DFT results

TaNbW2 in P4/mmm by DFT-PBEsol → formation energy -0.07 eV per atom
ZrNbCN in P3m1 by DFT (r2SCAN) → formation energy -1.20 eV per atom
rock-salt cadmium sulphide in Fm-3m by MACE-MPA-0+D3(BJ) (machine-learned potential) → formation energy -0.64 eV per atom [experimental value: CdS (wurtzite, P63mc): formation enthalpy -144.3 kJ/mol (298 K)]
NiCuAl in P3m1 by PET-OMat-S (machine-learned potential) → formation energy -0.15 eV per atom
InAl2As2Sb in I-4m2 by DFT-PBE → formation energy -0.28 eV per atom
Lu2ZrB6 in R-3m by DFT-PBEsol → formation energy -0.86 eV per atom
RhPtAl2 in P4/mmm by DFT-PBE (remark: doubtful: it includes the strain energy of another functional's geometry) → formation energy -0.99 eV per atom
B2 rhodium aluminide in Pm-3m by DFT (r2SCAN) → formation energy -1.17 eV per atom [experimental value: formation enthalpy -212.7 kJ/mol (powder, direct synthesis calorimetry)]
AlCu in Pmmn by DFT-PBE (remark: doubtful: it includes the strain energy of another functional's geometry) → formation energy -0.15 eV per atom [experimental value: AlCu (C2/m): formation enthalpy -9.8 kcal/mol (298 K)]
L10 NiCu by DFT-PBEsol → formation energy 0.05 eV per atom
InAuPdSn in P3m1 by DFT-PBEsol → formation energy -0.37 eV per atom
chalcopyrite Ga2PAs in I-42d by PET-OMAD-S (machine-learned potential) → formation energy -0.36 eV per atom
InBNSb in R3m by MACE-MPA-0 (machine-learned potential) → formation energy 0.10 eV per atom
ZrTaNb2N4 in P4mm by r2SCAN+SOC (remark: doubtful: it includes the strain energy of another functional's geometry) → formation energy -1.29 eV per atom
InMgBi in P4/nmm by DFT-PBE (remark: doubtful: it includes the strain energy of another functional's geometry) → formation energy -0.10 eV per atom
2H-zinc selenide by PET-OMat-S (machine-learned potential) → formation energy -0.71 eV per atom [experimental value: ZnSe (α, F-43m): formation enthalpy -170.5 kJ/mol (298.15 K, third-law evaluation, transpiration vapour pressure)]
AlGaNAs in Pmm2 by DFT-PBE (remark: doubtful: it includes the strain energy of another functional's geometry) → formation energy -0.30 eV per atom
HfTiC in R3m by DFT-PBEsol → formation energy -0.69 eV per atom
VWCP in R3m by LAK → formation energy -0.24 eV per atom
Ga2AlNAs2 in I-4m2 by DFT (r2SCAN) → formation energy -0.30 eV per atom
VNbCN in P3m1 by DFT-PBEsol → formation energy -0.84 eV per atom
IrPdSi2 in P4/mmm by DFT-PBEsol → formation energy -0.34 eV per atom
NbRuRhAl in P4mm by DFT (LDA) (remark: doubtful: it includes the strain energy of another functional's geometry) → formation energy -0.62 eV per atom
δ-hafnium nitride by DFT-PBE → formation energy -1.75 eV per atom [experimental value: formation enthalpy -88.2 kcal/mol, or -1.91 eV/atom (B1, 298 K)]